PBE gives GeSi$_2$O$_6$ in C222, orthorhombic (-1% biaxial strain in the (001) plane) a unit cell dimension a of 5.116 Å, a b-axis length of 9.013 Å, a c lattice constant of 5.768 Å, a ρ of 2.807 g/cm^3, an average nearest-neighbor distance of 1.635 Å and a smallest first-neighbour distance of oxygen of 1.618 Å.
LDA gives InS in P6$_3$/mmc, hexagonal (started as wurtzite) (remark: doubtful: it includes the strain energy of another functional's geometry) a relative total energy (P63/mmc phase taken as zero) of 163.7 meV/atom.
optB88-vdW gives ZrTe$_2$ in P$\bar{3}$m1, trigonal (+2.25% biaxial strain in the (0001) plane) a volume of 32.7 Å³ per atom.
PBE gives TaMo in Cmmm (+0.75% biaxial strain in the (100) plane) a calculated bandgap energy of 0.00 eV.
PBE+D3(BJ) predicts that ordered W$_{0.5}$Mo$_{0.5}$Se$_2$ in P$\bar{6}$m2, hexagonal (-1.2% biaxial strain in the (0001) plane) has an out-of-plane strain ε$_⊥$ for the (0001) orientation of 0.497 %.
rev-vdW-DF2 gives ordered PdSe$_{1.5}$S$_{0.5}$ in P2$_1$, monoclinic (-1.5% biaxial strain in the (001) plane) a unit cell dimension a of 5.797 Å, a b-axis length of 5.701 Å, a c lattice constant of 7.566 Å, a ρ of 6.399 g/cm^3, an average nearest-neighbor distance of 2.363 Å and a smallest first-neighbour distance of selenium of 2.273 Å.
MACE-MPA-0 (machine-learned potential) predicts that SnTa$_3$ in Pm$\bar{3}$n, cubic (remark: without LO-TO splitting) has a highest Γ-point phonon frequency of 134 1/cm.
LDA predicts that NiCdAg$_3$Se$_4$ in P$\bar{4}$3m, cubic (remark: doubtful: it includes the strain energy of another functional's geometry) has a formation enthalpy of 0.06 eV per atom.
MACE-MPA-0 (machine-learned potential) predicts that MgAuTa$_2$ in Pmmm, orthorhombic has a lowest optical phonon frequency at Γ (imaginary shown as negative) of 44.58 1/cm.
PBEsol gives ordered In$_{0.625}$Al$_{0.375}$N in C2/m, monoclinic (C2/m order with 58% unlike pairs) a volume of 11.6 Å³ per atom.
HSE06@PBE gives Al$_2$GaIn$_3$N$_6$ in Cm, monoclinic a calculated smallest direct gap of 1.831 eV.
MACE-MPA-0 (machine-learned potential) predicts that MgZn3F8 in Immm has a bulk modulus B$_0$ of 93 GPa.
SevenNet-0 (machine-learned potential) predicts that GdRu2Ge2 in I4/mmm, #139 (+1% biaxial strain in (001), no Poisson relaxation) has a strain energy of 3.193 meV/atom and an average in-plane stress (tensile positive) of 2.743 GPa.
PBE predicts that HfSi$_5$C$_6$ in P3m1, trigonal has a ρ of 4.756 g/cm^3, an average nearest-neighbor distance of 1.921 Å, a unit cell dimension a of 3.159 Å, a c lattice constant of 15.79 Å and a mean Hf-site bond distance (CN = 4) of 2.114 Å.
PW91 predicts that an atomically thin sheet of NbCrSe$_4$ (+1.2% biaxial strain in its plane) has a magnetic moment per atom of 0.48 μB/atom.
r2SCAN predicts that Al$_2$B$_4$N$_3$P$_3$ in P3m1, trigonal (remark: doubtful: the average over energy may be far from the value at the Fermi level itself, and can even change the other way) has a N(E) within ~0.4 eV of E$_F$ of 0.276 states/eV per atom.
PBEsol predicts that YSi2 in P6/mmm has a ρ of 4.319 g/cm^3, an average nearest-neighbor distance of 2.583 Å, a unit cell dimension a of 4.068 Å, a c lattice constant of 3.892 Å and a mean Si-site bond distance (CN = 3) of 2.349 Å. In experiments on YSi2 (P6/mmm), the density is 4.265 g/cm³ (hexagonal, X-ray) and a = 3.83, c = 4.14 Å (diffraction).
MACE-MPA-0 (machine-learned potential) predicts that Nb$_2$ScLiO$_6$ in P4/mmm, tetragonal has a volume of 12.7 Å³ per atom.
PBE predicts that Er4RhNi6P6 in Im-3m, no. 229 has a unit cell dimension a of 7.898 Å.
PET-OMat-S (machine-learned potential) predicts that In$_3$B$_3$N$_5$As in P3m1, trigonal (remark: doubtful: it includes the strain energy of another functional's geometry) has a formation enthalpy of 0.09 eV per atom.
LDA gives LaMg$_4$NaSb$_4$ in P2/m, monoclinic an effective mass of electrons of 0.32 m_e.
LDA predicts that In3GaS4 in P3m1 has an effective mass of electrons of 0.12 m_e.
PBE+rVV10L predicts that B1 InN has a formation enthalpy of 0.20 eV per atom. When InN (P63mc) is measured, the formation enthalpy is -4.2 kcal/mol (298 K).
r2SCAN gives Sc4YN5 in C2/m (remark: without LO-TO splitting) a highest Γ-point phonon frequency of 629 1/cm.
PBE+U gives VRuLa$_2$O$_6$ in P4/mmm, tetragonal a magnetic moment per atom of 0.10 μB/atom.
PBE gives PtSi in Fm-3m a volume of 16.1 Å³ per atom. Experimentally, PtSi (Pnma) has a volume of 14.79 Å³/atom (diffraction).
PBEsol gives Ga$_3$P$_2$As in P3m1, trigonal a lowest optical phonon frequency at Γ (imaginary shown as negative) of 61.19 1/cm.
r2SCAN+rVV10 gives AlBNSb in Pmm2, orthorhombic a N(E) within ~0.2 eV of E$_F$ of 0.225 states/eV per atom.
PBE predicts that TlFe$_2$Sb$_2$ in I4cm, tetragonal has a largest single-site spin moment (m$_{max}$) of 2.190 μ_B.
BLYP predicts that CaCH$_2$S$_3$Cl in C2/m, monoclinic has a calculated smallest direct gap of 0.504 eV.
SevenNet-l3i5 (machine-learned potential) predicts that layered perovskite MoSr$_2$O$_4$ (+0.8% biaxial strain in the (100) plane) has a strain energy of 1.398 meV/atom and an average in-plane stress (tensile positive) of 1.852 GPa.
PBE+D3(BJ) predicts that NbW3S2Se6 in Cm (-0.8% biaxial strain in the (001) plane) has a longest S–neighbour distance in the first coordination sphere of 2.452 Å and an out-of-plane strain ε$_⊥$ for the (001) orientation of 0.299 %.